Simulation summary

Within PET-OMat-S (machine-learned potential), Ag1 As3 Si2 (Cc) is found to have an atomic volume of 23.1 Å³/atom. ordered K₀.₄Na₀.₆Br (C2/m) was studied in SevenNet-l3i5+D3(BJ) (machine-learned potential), where its atomic volume equals 30.1 Å³/atom. Ag1 Al1 Te4 Zn2 (I-42m) was studied in GGA-PBEsol, where its atomic volume equals 28.9 Å³/atom. Si1 Zr2 (I4/mcm) (-1.2% uniaxial strain along [110]) was studied in r²SCAN, where its atomic volume equals 19.3 Å³/atom. Measurements on unstrained Si1 Zr2 (I4/mcm) find a volume of 19.29 Å³/atom (diffraction). Within GGA-PBEsol, ordered Mg₀.₁₂₅Cd₀.₇₅Zn₀.₁₂₅S (P-42m) (at 1 GPa) is found to have an atomic volume of 23.4 Å³/atom. F6 Hf1 Na2 (P-31m) was studied in PET-MAD-S 1.6 (machine-learned potential), where its atomic volume equals 13.6 Å³/atom. B1 Ta2 (I4/mcm) was studied in LDA, where its atomic volume equals 13.2 Å³/atom. When it is measured, the volume is 13.56 Å³/atom (diffraction). Within HISS, Au4 Ti1 (I4/m) (+1% uniaxial strain along [100]) is found to have an atomic volume of 16.8 Å³/atom. Within GGA-PBEsol, Fe1 Nb2 Zn1 (P4/mmm) is found to have an atomic volume of 14.7 Å³/atom. Within LDA, Co2 In1 U1 (Fm-3m) is found to have an atomic volume of 15.4 Å³/atom. Within HSE12s, Ag1 Al1 Y1 (P-62m) is found to have an atomic volume of 21.5 Å³/atom. Fe1 Ge1 Mn1 Rh1 (F-43m) (-2.4% biaxial strain in the (111) plane) was studied in PET-OMat-S (machine-learned potential), where its atomic volume equals 12.5 Å³/atom. As2 S1 Se2 (C2/m) (at 0.5 GPa) was studied in r2SCAN+D3(BJ), where its atomic volume equals 23.0 Å³/atom. Au5 Mo1 (P-62m) (+1% biaxial strain in the (0001) plane) was studied in r²SCAN, where its atomic volume equals 17.4 Å³/atom. Within PET-MAD-S 1.6 (machine-learned potential), Al1 Hf5 (P-62m) is found to have an atomic volume of 21.3 Å³/atom. Within MACE-MPA-0 (machine-learned potential), cubic perovskite RbPbCl3 (Pm-3m) is found to have an atomic volume of 37.5 Å³/atom. Nb11 Ti1 (Immm) (at 4 GPa) was studied in PET-OMat-S (machine-learned potential), where its atomic volume equals 17.8 Å³/atom. Ba3 Ge2 Si2 (Immm) (at 1.5 GPa) was studied in r²SCAN, where its atomic volume equals 28.4 Å³/atom. Within GGA-PBEsol, Al1 Cr8 (I4/mmm) (-0.5% uniaxial strain along [001]) is found to have an atomic volume of 11.4 Å³/atom. Within optB88-vdW, P1 Ta1 (Fm-3m) is found to have an atomic volume of 16.3 Å³/atom. Nb1 S4 Ta2 (Pm) was studied in PET-MAD-S 1.6 (machine-learned potential), where its atomic volume equals 19.2 Å³/atom. Within HSE, Al2 Fe9 Ge1 (P-3m1) is found to have an atomic volume of 12.8 Å³/atom. Au7AgCuSn3 (Imm2) (-2.4% uniaxial strain along [010]) was studied in MACE-MPA-0 (machine-learned potential), where its atomic volume equals 19.0 Å³/atom. Within GGA-PBEsol, Cu1 O7 S2 (P-1) is found to have an atomic volume of 13.7 Å³/atom.